Crystal, Space group, System, experiment, Functional, Remark, Result
KScSTe, Pmm2, -, -, r2SCAN meta-GGA, doubtful, CBM effective mass 2.20 mₑ
MgZnSiO4, No. 74, -, -, PBE+D3(BJ), -, mh* (harmonic average over directions) 1.125 mₑ
GeSn2ZnO4, Imm2, at 3 GPa, -, HSE06@PBE, -, theoretical smallest valence-to-conduction band gap at the same k-point 2.056 eV
YGaN2, No. 156, -, -, rSCAN, -, CBM effective mass 0.15 mₑ
HfSiO4, Cmmm, +2.4% biaxial strain in the (100) plane, unstrained HfSiO4 (amorphous): band gap 6.0 eV, HSE06@PBE, -, theoretical band gap 3.79 eV
VMoN2, No. 164, -2.4% biaxial strain in the (0001) plane, -, revTPSS, -, D(E) averaged from about 0.2 eV below to about 0.2 eV above EF 0.453 states/eV per atom; Fermi-surface average of vF 5.180 10⁵ m/s
Li2BiNbO6, No. 148, -0.5% biaxial strain in the (0001) plane, -, GGA-PBE, -, theoretical band gap 1.28 eV
lonsdaleite Si, -, +2.4% uniaxial strain along [1-100], "unstrained Si (4-layer polytype, P63/mmc): highest zone-centre phonon 516 cm⁻¹ (powder, Raman at room temperature)", SCAN, without LO-TO splitting, top zone-centre optical mode 521 cm^-1
Hf4SSe6Te, Pm, "+2.4% biaxial strain in the (001) plane, other dimensions held", -, GGA-PBEsol, -, theoretical band gap 0.00 eV
AlBN2, No. 156, +3% biaxial strain in the (0001) plane, -, r2SCAN meta-GGA, -, (0001) out-of-plane strain -0.762 %
3R-GaSe, -, -0.8% biaxial strain in the (0001) plane, -, PBE+D3(BJ), -, (0001) out-of-plane strain 0.519 %
rutile GeO2, No. 136, -, -, MACE-MPA-0 (machine-learned potential), -, energy relative to the C2/c phase -14.14 meV/atom